DFT results

Task: estimate the GLLB-SC result for HfZrS4 (P-4m2).
Answer: hole effective mass m_h* harmonically averaged over directions 0.487 mₑ

As measured, Ni (Fm-3m) has an ordered moment of 0.62 μB (for Ni, neutron scattering).
Q: What does DFT-LDA give for Ni (Fm-3m)?
A: The DOS within ~0.2 eV of E_F is 1.613 states/eV per atom, the mean magnitude of the group velocity on the Fermi surface is 2.952 10⁵ m/s, the electron spin polarization in an energy window around E_F is -79.20 % and the maximum site-projected spin moment is 0.616 μ_B.